tetragonal Bi1 O1 Sb1 Sr4 in I4mm
functional: hybrid DFT (HSE06)
theoretical energy gap: 1.58 eV

Cu4SiP in R-3m
functional: DFT-LDA
density of states within about 0.2 eV of the Fermi energy: 0.378 states/eV per atom

trigonal ordered Cd₀.₂Zn₀.₈Te in P3m1, +2% equibiaxial strain in (0001), other strain components zero
functional: DFT (r2SCAN)
lowest zone-centre optic mode frequency (negative when imaginary): 15.82 1/cm
direction-averaged optical dielectric constant: 7.688
orientationally averaged refractive index in the long-wavelength limit: 2.773

cubic Ru1 Ta1 V2 in F-43m
functional: PBEsol+DMFT
largest persistent d-electron local moment in the paramagnet: 0.294 μB
largest instantaneous d-shell magnetic moment: 1.882 μB
ratio of the quasiparticle effective mass to the band mass: 1.251

rhombohedral Cl6 Na1 Rb2 Tl1 in R-3
functional: hybrid DFT (HSE06)
cell volume per atom: 30.0 Å³/atom

tetragonal Rh1 Si2 V2 in P4/mbm, constrained to the Ti₂RhSi₂ lattice
functional: optB88-vdW
density of states within about 0.2 eV of the Fermi energy: 0.676 states/eV per atom
DOS spin polarization near E_F: 34.39 %
maximum site-projected spin moment: 0.719 μB

orthorhombic Au1 Cs1 Se2 Zn1 in Cmme, strained +1.12% in shear between [001] and [100]
functional: DFT (PBEsol)
remark: without LO-TO splitting
highest Γ-point phonon frequency: 230 1/cm

rhombohedral Ac1 Na1 Te2 in R-3m
functional: DFT (PBEsol)
static k value: 14.7

monoclinic Bi2 Te3 in C2/m
functional: r2SCAN+rVV10
remark: doubtful: it includes the strain energy of another functional's geometry
enthalpy of formation: -0.20 eV atom⁻¹
experiment: Bi2 Te3 (rhombohedral, R-3m): formation enthalpy -18.7 kcal/mol (298 K)

LiSr4B3N6 in Im-3m
functional: optB88-vdW
cell volume per atom: 14.9 Å³/atom
experiment: volume 14.80 Å³/atom (diffraction)

Bi2Ir in Fm-3m
functional: OFR2
cell volume per atom: 24.6 Å³/atom

orthorhombic ordered Mg₀.₂₅Zn₀.₇₅Se₀.₇₅Te₀.₂₅ in Amm2, +3% equibiaxial strain in (001), other strain components zero
functional: DFT (r2SCAN)
strain-induced change in total energy: 16.22 meV atom⁻¹
⟨σ_∥⟩ (tension positive): 3.244 GPa